Calculated properties

Formula, Theory, G [GPa], Elastic modulus (E) [GPa], observed
magnesium oxide, r²SCAN, 135, 319, "shear modulus 130.8 GPa (periclase, 298 K), Young's modulus 310 GPa (at room temperature, on a single crystal)"